Simulation summary

perovskite potassium magnesium trifluoride; r²SCAN; cell volume per atom: 12.6 Å³/atom [lab value: volume = 12.67 Å³/atom (diffraction)]
barytocalcite Ba0.5Ca0.5CO3; r²SCAN; cell volume per atom: 13.3 Å³/atom [lab value: volume = 13.32 Å³/atom (diffraction)]
Ga7RhO12 (P-1, #2); HSE06; cell volume per atom: 10.6 Å³/atom
inverse trirutile Cr2WO6; HSE06; cell volume per atom: 10.3 Å³/atom [lab value: volume = 10.35 Å³/atom (diffraction)]
Cs3LaF6 (Ia-3); r2SCAN+rVV10; cell volume per atom: 26.8 Å³/atom
NiCuZnGa (F-43m, #216); r²SCAN; cell volume per atom: 12.2 Å³/atom
Cd2SnGeAs4 (I-4); r2SCAN+rVV10; cell volume per atom: 26.4 Å³/atom
Nb2Ag2Hg7Pb5S4 (Pm); r²SCAN; cell volume per atom: 24.6 Å³/atom